## La2NiCdO6 in R3, #146, ordering with R3 symmetry, 43% of pairs unlike
PET-MAD-S 1.6+D3(BJ) (machine-learned potential) results
volume: 12.8 Å³/atom

## TaGe2 in Pnma
r2SCAN results
volume: 16.8 Å³/atom
experiment: TaGe2 (P6222): volume = 15.79 Å³/atom (diffraction)

## Cr2Cu5Ni in I4/mmm, #139
r²SCAN+rVV10 results
volume: 12.1 Å³/atom

## SnZn4Se5 in I4/mmm, #139, pressure: 10 GPa
r2SCAN results
volume: 18.4 Å³/atom

## CdZn5Se4Te2 in P31m, -0.8% biaxial strain in the (0001) plane
PBEsol results
volume: 24.8 Å³/atom

## TiNbPd8 in P4/m
PBEsol results
volume: 14.8 Å³/atom

## GaAlSTeSe in P1, #1, ordering with P1 symmetry, 71% of pairs unlike
PET-OMAD-S (machine-learned potential) results
volume: 25.7 Å³/atom

## VMnGa in I4mm, #107
MACE-MPA-0 (machine-learned potential) results
volume: 13.0 Å³/atom

## ReO3-type tungstia
LDA results
volume: 13.6 Å³/atom
experiment: WO3 (P21/c): volume = 13.22 Å³/atom (diffraction)

## Ga2SiGeO6 in P31m, #157, pressure: 3 GPa
r2SCAN results
volume: 11.8 Å³/atom

## pyrochlore Bi2Sn2O7 in Fd-3m
r2SCAN results
volume: 13.7 Å³/atom

## Ru3Sn4 in R-3m
PBEsol results
volume: 18.2 Å³/atom

## Ti3Mo2C2N3 in R3m, #160, pressure: 5 GPa
r²SCAN+SOC results
volume: 9.7 Å³/atom

## scandium monoselenide in P6_3/mmc, #194
r²SCAN+rVV10 results
volume: 20.5 Å³/atom
experiment: ScSe (Fm-3m): volume = 20.09 Å³/atom (diffraction)

## CsNpAgS3 in Cmcm, #63, under biaxial strain of +2.4% in the (001) plane
PET-OMat-S (machine-learned potential) results
volume: 29.4 Å³/atom
experiment: unstrained CsNpAgS3 (Cmcm): volume = 26.86 Å³/atom (100 K, diffraction)

## Ti2W2SSe7 in P3m1, #156
rev-vdW-DF2 results
volume: 20.8 Å³/atom